Computed values

crystal  space group  case  measured  method  volume per atom [Å³ per atom]
Pt4S  P-42_1c, tetragonal  under 5 GPa pressure  -  rMS-RPBEl  14.6
MoO4Zn2  C2/c, monoclinic  uniaxial strain ∥ [010]: +2.4%  -  PBEsol  13.3
C2H8N2  P21/c  at 2 GPa  C2H8N2 (P21/c) at ambient pressure: volume = 6.70 Å³/atom (296 K, diffraction)  rVV10  6.3
YZnAsO  P4/nmm  -  -  HSE06  17.3